First-principles data

[PET-OMat-S (machine-learned potential)] TiMoPbC (space group P63mc): lowest Γ-point phonon frequency excluding acoustic modes (imaginary reported as negative) = 44.99 cm^-1
[PET-OMat-S (machine-learned potential)] Co2Pt2Ni3 (space group R-3m): single-crystal elastic constant C44 = 80.32 GPa, Hill-averaged Poisson ratio = 0.299, longitudinal sound velocity vl (polycrystalline) = 5.105 km s⁻¹, isotropic aggregate VS = 2.731 km s⁻¹, ΘD (elastic) = 391.0 K
[EAM (force field)] TaNi7 (space group Fm-3m) (remark: without LO-TO splitting): top zone-centre optical mode = 322 cm^-1
[AK13] Ga4BP5 (space group R3m): orientationally averaged effective hole mass (harmonic average) = 0.283 m_0
[DFT-HSE06] Nb4Mo8IrRh3 (space group Cm), -3% isotropic strain within the (001) plane: electronic density of states near the Fermi level (within about 0.4 eV) = 0.706 states/eV per atom, energy difference ΔE with respect to the unstrained lattice = 50.72 meV per atom, mean in-plane stress σ∥ (positive = tensile) = -18.02 GPa
[MS-B86bl] NiFe (space group P42/mmc), Pmmm initial structure: net magnetic moment μ = 1.73 μB/atom; vs measured: NiFe (alloy, Fm-3m): saturation moment per atom 1.64 μB (magnetic induction)
[DFT-HSE06] Cd4Pb3S6Se (space group R3m): computed minimum direct energy gap = 1.848 eV
[PET-OMat-S (machine-learned potential)] TiMo3W2PtIr (space group Pm): lowest Γ-point phonon frequency excluding acoustic modes (imaginary reported as negative) = 83.10 cm^-1